## NiCoSe4 (space group P2/m, monoclinic)
DFT-r2SCAN results
shear modulus of elasticity: 50 GPa
elastic modulus: 125 GPa

## LiTiPtAl (space group F-43m, cubic)
DFT-r2SCAN results
ΔEf: -0.93 eV atom⁻¹

## Cu3Mg2OsO6 (space group C2/m, monoclinic)
r2SCAN+U results
volume: 11.6 Å³/atom

## V2CrNi (space group P42/mmc, tetragonal), double counting: fixed, bands: pbesol, kelvin: 600
PBEsol+DMFT at 600 K with a fixed double counting, paramagnetic results
band gap of the paramagnetic state from DMFT: 0.0 eV
DMFT quasiparticle mass enhancement m*/mb: 1.55
γ_DMFT per f.u.: 32.9 mJ/(mol K²)
max. long-lived local moment mz (DMFT, PM phase): 0.82 Bohr magnetons
largest DMFT instantaneous local moment m_inst along the spin quantisation axis: 2.19 Bohr magnetons

## trigonal silver fulminate (AgCNO) (space group R-3, rhombohedral)
r2SCAN+rVV10 results
bulk modulus B0: 28 GPa

## Zn2Be3O3Te2 (space group P321, trigonal)
AFQMC on cohesion (with the RPA's size correction) results
cohesive energy from auxiliary-field quantum Monte Carlo: 4.48 eV atom⁻¹
correlation fraction of the cohesive energy (E_coh^corr/E_coh): 26 %

## Cr6C (space group Pmmm, orthorhombic)
DFT-r2SCAN results
volume: 11.9 Å³/atom

## Cu12Fe17RuO40 (space group C2/m)
DFT-r2SCAN results
ΔEf: -1.31 eV atom⁻¹

## FeSi (space group P21/c)
DFT-r2SCAN results
ΔEf: -0.23 eV atom⁻¹
lab value: FeSi (P213): formation enthalpy -18.8 kcal/mol, or -0.408 eV/atom (293 K, aluminium solution calorimetry)

## Mg3RuO5 (space group P21/m, monoclinic)
DFT-r2SCAN results
magnetization M: 0.00 μB per atom

## ZrSiO4 (space group P2/c)
DFT-r2SCAN results
ΔEf: -3.24 eV atom⁻¹
lab value: ZrSiO4 (phase not stated): formation enthalpy -3.493 eV/atom (298 K)

## InGeSi (space group I4/mmm, tetragonal)
DFT-r2SCAN results
magnetization M: 0.00 μB per atom

## Tl6Ba6Hf4IrTa7O36 (space group P-3m1, trigonal)
DFT-r2SCAN results
shear modulus of elasticity: 104 GPa
elastic modulus: 263 GPa

## wurtzite InAs (space group P63mc)
r2SCAN+rVV10 results
volume: 28.1 Å³/atom
lab value: InAs (F-43m): volume 27.79 Å³/atom (diffraction)

## RbRa4B3N6 (space group Im-3m, cubic), (211) face
DFT-r2SCAN results
valence band maximum below the vacuum level: 2.58 eV

## MgTaN2 (space group I41/amd, tetragonal)
DFT-r2SCAN results
magnetization M: 0.00 μB per atom

## Bi2FePdO6 (space group P-1, triclinic)
r2SCAN+U+rVV10 results
crystallographic density Dx: 8.05 g cm⁻³
energy relative to competing phases: 87 meV atom⁻¹

## Sc3MgPtP5 (space group P-3m1, trigonal)
r2SCAN+rVV10 results
magnetization M: 0.00 μB per atom

## Zr4V3CrAs4 (space group Pmmm, orthorhombic)
DFT-r2SCAN results
volume: 16.9 Å³/atom

## Sc3Nb2Ge3 (space group P63/mcm)
DFT-r2SCAN results
magnetization M: 0.00 μB per atom

## Co2Ni3In (space group Cmmm, orthorhombic)
DFT-r2SCAN results
remark: the magnetic order is undecided
magnetization M: 0.85 μB per atom

## CuSbSe2 (space group P3m1)
r2SCAN+rVV10 results
bulk modulus B0: 70 GPa

## LiSr2FeN2 (space group P42/mnm, tetragonal)
DFT-r2SCAN results
ΔEf: -0.64 eV atom⁻¹

## Ti2CuAl3 (space group P63/mmc, hexagonal)
DFT-r2SCAN results
volume: 15.1 Å³/atom